DFT results

We ran PBEsol on Al3 B1 Ni8 (P422, no. 89) and found that its cell volume per atom is 11 Å³ per atom.
When half-Heusler TaIrGe is calculated with SevenNet-l3i5 (machine-learned potential), the cell volume per atom is 18 Å³ per atom.
When Ge1 Si3 (P2/m, no. 10) is calculated with PET-OMat-S (machine-learned potential), the wavenumber of the lowest-lying optical phonon at the Brillouin zone centre (negative if imaginary) is 77.52 cm^-1.
When As2 Cd1 (I4_122, no. 98) is calculated with r²SCANh, the theoretical band gap is 1.1 eV. When it is measured, the band gap is 1.0 eV (tetragonal).
When Al1 Ga5 P3 Sb3 (P3m1, no. 156) is calculated with PBEsol, the formation enthalpy is -0.2 eV atom⁻¹.
When L12 Ni3Pd (Pm-3m, no. 221) is calculated with PET-OMat-S (machine-learned potential) (remark: without LO-TO splitting), the maximum zone-center phonon frequency (no LO-TO splitting) is 264 cm^-1.
When MgLa2HfO6 (R3) is calculated with PBEsol, the crystal density is 7.398 g/cm^3, the average distance from each atom to its closest neighbor is 2.119 Å, the a is 5.709 Å, the cell parameter along the c axis is 13.76 Å and the average distance from the Mg site to its 6 nearest neighbors is 2.077 Å.
When In1 O1 (Immm, no. 71) is calculated with r²SCAN, the crystal density is 5.934 g/cm^3, the average distance from each atom to its closest neighbor is 2.198 Å, the a is 3.921 Å, the length of lattice vector b is 3.925 Å, the cell parameter along the c axis is 9.514 Å and the average distance from the In site to its 4 nearest neighbors is 2.199 Å.
We ran PET-OMAD-S (machine-learned potential) on KNaAg2C4N4 (P2/m) and found that its formation enthalpy is 0.1 eV atom⁻¹.
We ran OFR2 on Cd1 Cs2 H4 (I4/mmm, no. 139) and found that its conduction-band effective mass is 0.36 m₀.
We ran MACE-MPA-0 (machine-learned potential) on Ag1 Au2 Ga2 Sc1 (P-3m1, no. 164) and found that its formation enthalpy is -0.5 eV atom⁻¹.
When AgAlO2 (Pna21) (-1.2% biaxial strain in the (001) plane) is calculated with HISS+SOC, the theoretical band gap is 3.2 eV. In experiments on unstrained AgAlO2 (Pna21), the band gap is 2.8 eV (powder).
We ran r²SCAN on Ag2 S1 Se3 Si1 Sr1 (P1, no. 1) and found that its conduction-band effective mass is 0.23 m₀.
When Bi2 Co1 O6 (P-31m, no. 162) (+2.4% [0001] uniaxial strain) is calculated with SevenNet-l3i5 (machine-learned potential), the cell volume per atom is 14 Å³ per atom.
When As2 Au5 Cu1 (I4/mmm, no. 139) is calculated with r²SCAN, the cell volume per atom is 28 Å³ per atom.
We ran PBEsol on O2 Te1 (Fdd2, no. 43) ((001)-plane biaxial strain: +1%) and found that its low-frequency dielectric constant is 20. Experiment gives unstrained O2 Te1 (P41212) a static permittivity of 23.4 (single crystal, 298 K).
When Rh1 Ta1 (P4/mmm, no. 123) (with the lattice vectors of TaPt) is calculated with BEEF-vdW (remark: without LO-TO splitting), the maximum zone-center phonon frequency (no LO-TO splitting) is 168 cm^-1.
We ran HISS on Hf1 N2 Sc1 (P6_3/mmc, no. 194) and found that its cell volume per atom is 11 Å³ per atom.
We ran MACE-MPA-0 (machine-learned potential) on N5 Ta1 Ti2 W2 (P3m1, no. 156) and found that its Hill shear modulus is 147.4 GPa, its Young's modulus (Voigt–Reuss–Hill average) is 388.8 GPa, its elastic stiffness coefficient c11 is 603.6 GPa, its elastic stiffness coefficient c12 is 241.4 GPa, its elastic stiffness coefficient c13 is 209.1 GPa and its elastic stiffness coefficient c33 is 699.7 GPa.
When MgZn3S4 (P-4m2) (on the lattice of CdZn3S4) is calculated with evGW0@r²SCAN, the theoretical smallest valence-to-conduction band gap at the same k-point is 3.910 eV. In experiments on Zn0.75Mg0.25S (alloy, P63mc), the band gap is 3.95 eV (film, 300 K, optical transmission).
We ran HSE06 on Mo1 Rh1 Ta2 (P4/mmm, no. 123) and found that its bulk modulus B0 is 253 GPa.
We ran PBEsol on Al2 Co2 Ge1 (P-3m1, no. 164) and found that its electronic DOS in a window of about ±0.2 eV centered on the Fermi energy is 0.625 states/eV per atom, its Hill shear modulus is 94.52 GPa, its Young's modulus (Voigt–Reuss–Hill average) is 237.6 GPa, its elastic stiffness coefficient c11 is 287.2 GPa, its elastic stiffness coefficient c12 is 123.9 GPa and its elastic stiffness coefficient c13 is 85.81 GPa.
When Al2 Ge2 Y1 (P-3m1, no. 164) is calculated with MS2 (remark: doubtful: it includes the strain energy of another functional's geometry), the formation enthalpy is -0.5 eV atom⁻¹.
When Al4 Ga1 Pt2 Si1 (P-6m2, no. 187) is calculated with r²SCAN, the electronic DOS in a window of about ±0.2 eV centered on the Fermi energy is 0.249 states/eV per atom.